Computed values

We ran DFT (PBE) on wurtzite ZnS (P63mc) and found that its average volume per atom is 20 Å3/atom. In experiments on it, the volume is 19.81 Å³/atom (diffraction).